{"formula": "cubic SrVO3", "sg": "Pm-3m", "case": "no spin", "xc": "PBEsol", "DOS within ~0.4 eV of E_F [states/eV per atom]": 0.327, "relative energy vs. FM start [meV per V atom]": 10.74}
{"formula": "tetragonal GeTi3Se8", "sg": "P-4m2", "case": "at 1 GPa", "xc": "PBEsol", "DOS within ~0.4 eV of E_F [states/eV per atom]": 0.424}
{"formula": "monoclinic Ti2GeSi3", "sg": "P2/c", "case": "biaxial ε_∥ = +3%, (001) plane", "xc": "r2SCAN", "DOS within ~0.4 eV of E_F [states/eV per atom]": 0.341, "strain energy per atom [meV atom⁻¹]": 21.68, "half-trace of the in-plane stress tensor (compression negative) [GPa]": 7.404}
{"formula": "WMo7N8", "sg": "Cm", "case": "at 9 GPa", "xc": "r2SCAN", "DOS within ~0.4 eV of E_F [states/eV per atom]": 0.374}
{"formula": "Nb3TiO8", "sg": "Cmmm", "xc": "r2SCAN", "DOS within ~0.4 eV of E_F [states/eV per atom]": 0.373, "Voigt–Reuss–Hill shear modulus [GPa]": 106.9, "aggregate Young's modulus Y (VRH) [GPa]": 281.4}
{"formula": "trigonal Pt3NbS4Se4", "sg": "P3m1", "xc": "r2SCAN", "DOS within ~0.4 eV of E_F [states/eV per atom]": 0.568}
{"formula": "tetragonal YFe4Al8", "sg": "I4/mmm", "xc": "PBEsol", "DOS within ~0.4 eV of E_F [states/eV per atom]": 0.571, "spin polarization P close to the Fermi level [%]": -27.32, "largest atomic spin magnetic moment [Bohr magnetons]": 1.373}
{"formula": "monoclinic VTaNbC3", "sg": "C2/m", "case": "C2/m chemical order, 67% hetero-pairs", "xc": "AM05", "DOS within ~0.4 eV of E_F [states/eV per atom]": 0.391}
{"formula": "orthorhombic TiTaCo2Si2", "sg": "Pmn2_1", "case": "+1.5% [001] uniaxial strain", "xc": "AM05", "DOS within ~0.4 eV of E_F [states/eV per atom]": 0.646}
{"formula": "tetragonal W3ZrGeSi7", "sg": "I4mm", "xc": "LDA", "DOS within ~0.4 eV of E_F [states/eV per atom]": 0.283}
{"formula": "tetragonal Ba3ZrPb2O9", "sg": "P4/mmm", "xc": "LDA", "remark": "doubtful", "DOS within ~0.4 eV of E_F [states/eV per atom]": 0.046}
{"formula": "tetragonal TiVO4", "sg": "I4_1md", "case": "ε_biax = +2.25% in the (001) plane, all other strains zero", "xc": "PBEsol", "DOS within ~0.4 eV of E_F [states/eV per atom]": 0.345, "spin polarization P close to the Fermi level [%]": 80.71, "largest atomic spin magnetic moment [Bohr magnetons]": 0.947, "half-trace of the in-plane stress tensor (compression negative) [GPa]": 9.800}
{"formula": "monoclinic PdCrO2", "sg": "C2/m", "case": "ε_biax = -2.25% in the (010) plane, all other strains zero", "experiment": "unstrained PdCrO2 (delafossite, R-3m): ordered moment = 2.2 μB (single crystal, for Cr, 2 K, single-crystal neutron diffraction)", "xc": "PBE", "DOS within ~0.4 eV of E_F [states/eV per atom]": 0.267, "largest atomic spin magnetic moment [Bohr magnetons]": 2.593, "strain energy per atom [meV atom⁻¹]": 18.99, "half-trace of the in-plane stress tensor (compression negative) [GPa]": -12.15}
{"formula": "monoclinic Pt4GeSi3", "sg": "P2_1", "xc": "r2SCAN", "DOS within ~0.4 eV of E_F [states/eV per atom]": 0.254}
{"formula": "NbSSe", "sg": "P3m1", "xc": "GFN1-xTB (tight binding)", "DOS within ~0.4 eV of E_F [states/eV per atom]": 1.037}
{"formula": "monoclinic Ta2WC3", "sg": "C2/m", "case": "+2.4% strain along the [010] axis, no transverse cell relaxation", "xc": "PBEsol", "DOS within ~0.4 eV of E_F [states/eV per atom]": 0.373, "uniaxial stress (+ tensile, − compressive) [GPa]": 14.05}
{"formula": "orthorhombic WMoN2", "sg": "Pnnm", "xc": "PBEsol", "remark": "doubtful: the cells may differ in a second way, such as a distortion that only some of them made, so their differences needn't come from the stated change", "DOS within ~0.4 eV of E_F [states/eV per atom]": 0.430}
{"formula": "trigonal Zr2CN", "sg": "P3m1", "xc": "PBE", "DOS within ~0.4 eV of E_F [states/eV per atom]": 0.254, "total energy with respect to the P-3m1-ordered phase [meV atom⁻¹]": -16.64}
{"formula": "Ta4SSe7", "sg": "P3m1", "xc": "PBE+D3(BJ)", "remark": "doubtful", "DOS within ~0.4 eV of E_F [states/eV per atom]": 0.637}
{"formula": "orthorhombic Sc3AlB2N6", "sg": "Amm2", "case": "cell parameters taken from Ga3AlB2N6", "xc": "r2SCAN", "remark": "doubtful", "DOS within ~0.4 eV of E_F [states/eV per atom]": 0.189}
{"formula": "trigonal Y3Sc2InSb6", "sg": "P3m1", "xc": "PBEsol", "DOS within ~0.4 eV of E_F [states/eV per atom]": 0.347, "Voigt–Reuss–Hill shear modulus [GPa]": 28.35, "aggregate Young's modulus Y (VRH) [GPa]": 74.19, "second-order elastic constant C11 [GPa]": 104.0, "second-order elastic constant C12 [GPa]": 36.47, "second-order elastic constant C13 [GPa]": 52.69}
{"formula": "monoclinic Hf2TiC3", "sg": "P2/m", "xc": "PBE", "DOS within ~0.4 eV of E_F [states/eV per atom]": 0.147}
{"formula": "hexagonal Co2AgPd", "sg": "P-6m2", "case": "+1.6% [1-100] uniaxial strain", "xc": "PBEsol", "DOS within ~0.4 eV of E_F [states/eV per atom]": 1.166, "spin polarization P close to the Fermi level [%]": -74.36, "largest atomic spin magnetic moment [Bohr magnetons]": 1.924}
{"formula": "VTi3O8", "sg": "C222", "case": "on the lattice of NbTi3O8", "xc": "LDA", "remark": "doubtful", "DOS within ~0.4 eV of E_F [states/eV per atom]": 0.303, "spin polarization P close to the Fermi level [%]": 80.04}
{"formula": "nickel", "case": "AFM, alternating (001) planes", "xc": "PBEsol", "remark": "doubtful: the average over energy may be far from the value at the Fermi level itself, and can even change the other way", "DOS within ~0.4 eV of E_F [states/eV per atom]": 2.116}
{"formula": "cubic cobalt", "sg": "Fm-3m", "case": "ferromagnetically ordered", "experiment": "Co (cubic close-packed (fcc), nanocrystalline, Fm-3m): ordered moment = 1.8 μB (film, 21.6 nm, for Co, 300 K, SQUID magnetometry)", "xc": "LDA", "DOS within ~0.4 eV of E_F [states/eV per atom]": 1.263, "spin polarization P close to the Fermi level [%]": -42.45, "largest atomic spin magnetic moment [Bohr magnetons]": 1.610}
{"formula": "tetragonal Tl5Te3", "sg": "I4/mcm", "case": "ε_biax = +2% in the (100) plane, all other strains zero", "xc": "rev-vdW-DF2", "DOS within ~0.4 eV of E_F [states/eV per atom]": 0.348}
{"formula": "monoclinic PtNi7Ge7Si", "sg": "Cm", "xc": "PBE", "DOS within ~0.4 eV of E_F [states/eV per atom]": 0.302}
{"formula": "WNbSe2Te2", "sg": "P3m1", "case": "-0.8% biaxial strain in the (0001) plane", "xc": "rev-vdW-DF2", "remark": "doubtful", "DOS within ~0.4 eV of E_F [states/eV per atom]": 0.499}
{"formula": "tetragonal Ti3NbO8", "sg": "P-4m2", "xc": "SCAN", "DOS within ~0.4 eV of E_F [states/eV per atom]": 0.353, "spin polarization P close to the Fermi level [%]": 74.13, "largest atomic spin magnetic moment [Bohr magnetons]": 0.422}
{"formula": "triclinic Sn2SiGeSe8", "sg": "P-1", "case": "at 1 GPa", "xc": "revPBE", "DOS within ~0.4 eV of E_F [states/eV per atom]": 0.247}
{"formula": "hexagonal Pd2TeSe", "sg": "P-6m2", "xc": "PBEsol", "DOS within ~0.4 eV of E_F [states/eV per atom]": 0.755}